BiSc3Ti5O16 (C2/m), no spin
functional: r²SCAN
volume: 13 Å^3/atom

vulcanite copper monotelluride
functional: r²SCAN
volume: 24 Å^3/atom
measured: volume 21.37 Å³/atom (diffraction)

CrSiTeO8 (P-1)
functional: r2SCAN+rVV10
volume: 14 Å^3/atom

Li2ZnNi3O8 (P213)
functional: r²SCAN
volume: 9 Å^3/atom

MgZnS2 (magnesium zinc sulfide) (I-42d, No. 122)
functional: r2SCAN+rVV10
volume: 21 Å^3/atom

HgCdPd4Te12 (mercury cadmium palladium telluride) (P-1, No. 2)
functional: r2SCAN+rVV10
volume: 26 Å^3/atom

Ta3W2Ni4 intermetallic (P4/mmm, No. 123)
functional: r²SCAN
volume: 14 Å^3/atom

CsCuF4 (cesium copper fluoride) (Cmc21, No. 36)
functional: r2SCAN+rVV10
volume: 19 Å^3/atom

Pb11In6SnTe12I6 (Cm)
functional: r2SCAN+rVV10
volume: 35 Å^3/atom

beryllium sulfide (BeS) (R3m, No. 160)
functional: r²SCAN
volume: 14 Å^3/atom

FePd3In intermetallic (Cmmm, No. 65)
functional: r²SCAN
volume: 16 Å^3/atom

VBO4 (C2/c, No. 15)
functional: r²SCAN
volume: 13 Å^3/atom

AgSc23Se24S24 (P1)
functional: r²SCAN
volume: 22 Å^3/atom

Nd2ThPt2 intermetallic (R-3, No. 148)
functional: r²SCAN
volume: 27 Å^3/atom

ZnSc2Ga2O7 (zinc scandium gallium oxide) (P3m1, No. 156)
functional: r²SCAN
volume: 11 Å^3/atom

Li2Ta7C6N2 (P-3m1)
functional: r²SCAN
volume: 12 Å^3/atom

Hf8Pt8In4Sb4H (P2), no spin
functional: r²SCAN
volume: 21 Å^3/atom

Y3ScO6 (yttrium scandium oxide) (Ibca, No. 73)
functional: r²SCAN
volume: 14 Å^3/atom

CoCrO3 (cobalt chromium oxide) (R-3, No. 148)
functional: HSE
volume: 9 Å^3/atom

Sc5Sb4Te (Immm, No. 71)
functional: r2SCAN+rVV10
volume: 25 Å^3/atom

rhodium vanadate (RhVO4) (P21, No. 4)
functional: r2SCANh
volume: 10 Å^3/atom

LuBi2Cu3O3Se3 (Pmmn)
functional: r²SCAN
volume: 17 Å^3/atom

Tc3RuO (technetium ruthenium oxide) (P-3m1, No. 164), without spin polarization
functional: r²SCAN
volume: 13 Å^3/atom

LaIr2Al9 intermetallic (P6/mmm, No. 191)
functional: r²SCAN
volume: 19 Å^3/atom

Sc5Pd4Pt5ZnSn4 (I-4, No. 82)
functional: LDA
volume: 17 Å^3/atom

Mg2Ti3Pt23 (P2/m)
functional: r²SCAN
volume: 15 Å^3/atom

SrGa12O19 (P63/mmc)
functional: r²SCAN
volume: 10 Å^3/atom

La2TbAu2As4 (lanthanum terbium gold arsenide) (C2/m, No. 12)
functional: r²SCAN
volume: 25 Å^3/atom

Sc4InSe6 (Cmcm)
functional: r²SCAN
volume: 24 Å^3/atom

TiW17S36 (titanium tungsten sulfide) (P-6m2, No. 187)
functional: vdW-DF3-opt2
volume: 18 Å^3/atom

HfSn3O8 (hafnium tin oxide) (Pmma, No. 51)
functional: r²SCAN
volume: 12 Å^3/atom

CsNi2Cu2As2 (cesium nickel copper arsenide) (R-3m, No. 166)
functional: r²SCAN
volume: 19 Å^3/atom